crystal, symmetry, system, method, remark, result, expt.
ZnRh2Ti, Fm-3m, -, PBEsol, -, phonon-limited resistivity at 300 K 13.2 μΩ cm, -
BiAgFr2Br3Cl3, Fmm2, -, r²SCAN, -, mean electron effective mass 0.34 m_e, -
Ti3ZrC2As2, P3m1, -, PBEsol, -, calculated band gap 0.00 eV, -
GaNaGeO4, I-4, -, LDA, -, calculated smallest direct gap 3.539 eV, -
ordered NbMo0.5W0.5, Ama2, -, HSE06, -, density of states within about 0.4 eV of the Fermi level 0.781 states/eV per atom; highest zone-centre vibration of the computed cell 258.3 cm⁻¹; energy of mixing from Nb3W and Mo3W in the Pm-3n structure -29.20 meV/atom, -
PtNb, P2/m, on the lattice of NbCu, r²SCAN, without LO-TO splitting, highest zone-center phonon frequency 277 cm-1, -
Ga4C3, R-3m, -, r2SCAN0, -, calculated smallest direct gap 3.158 eV, -
Ge5C, Imm2, -, PET-OMat-S (machine-learned potential), -, volume 19.3 Å³/atom, -
Bi4LuYLi6, C2/m, -, PBEsol, -, formation energy -0.68 eV/atom, -
In2STe2, I4_1md, -, MS-PBEl, -, volume 42.2 Å³/atom, -
BeKP, P-6m2, -, PET-MAD-S 1.6+D3(BJ) (machine-learned potential), -, elastic constant C44 20.62 GPa; Poisson's ratio (Hill average) 0.201; longitudinal speed of sound in a polycrystal 6.768 km/s; transverse speed of sound in a polycrystal 4.140 km/s; elastic Debye temperature 499.1 K, -
PbSn5As6, Cm, -, rVV10, without LO-TO splitting, highest zone-center phonon frequency 206 cm-1, -
L12 TiAl3, Pm-3m, -, PBEsol, -, formation energy -0.38 eV/atom, "TiAl3 (I4/mmm): formation enthalpy -147.7 kJ/mol (298 K, direct reaction calorimetry)"
Ca2VO4, I4/mmm, on the lattice of Sr2VO4, TM, -, density of states within about 0.2 eV of the Fermi level 0.320 states/eV per atom; spin polarisation near the Fermi level 91.48 %; largest spin moment on one atom 0.938 μB, -
Ga2NAs, P3m1, -, PBEsol, without LO-TO splitting, highest zone-center phonon frequency 605 cm-1, -
AgSO4, I-4, -, MACE-MPA-0 (machine-learned potential), doubtful: it relaxed to a cell whose proportions differ from the given one's by over 8%, volume 15.8 Å³/atom, -